## hafnon (HfSiO4), +3% biaxial strain in the (001) plane, other dimensions held
HSE results
calculated smallest direct gap: 7.073 eV

## ordered Sc0.5Al0.5N in #115, -2% biaxial strain in the (001) plane
GW (G0W0@HSE06) results
remark: doubtful: the pseudopotential, basis or grid may have caused an error
calculated smallest direct gap: 4.773 eV

## Cd5HgS6 in P3m1
GGA-PBEsol results
calculated smallest direct gap: 0.615 eV

## Mg2SiO4 in #122
r2SCAN+D3(BJ)-ATM results
calculated smallest direct gap: 5.625 eV
experiment: Mg2SiO4 (forsterite, Pnma): band gap 8.4 eV (single crystal)

## rock-salt BaTe in Fm-3m, at 1 GPa
BLYP results
calculated smallest direct gap: 1.925 eV

## Na4TlI5 in #71
B3PW91 results
calculated smallest direct gap: 4.269 eV

## Cs2GeCl5Br in #107
HISS results
calculated smallest direct gap: 3.872 eV
hole mass (harmonic mean over directions): 1.608 m_e
shear modulus (Hill average): 5.35 GPa
Young's modulus (Hill average): 13.56 GPa
elastic constant C11: 18.48 GPa
elastic constant C12: 4.95 GPa

## cubic perovskite CsMgCl3
r2SCAN+D3(BJ) results
calculated smallest direct gap: 5.208 eV
experiment: CsMgCl3 (P63/mmc): band gap 8.5 eV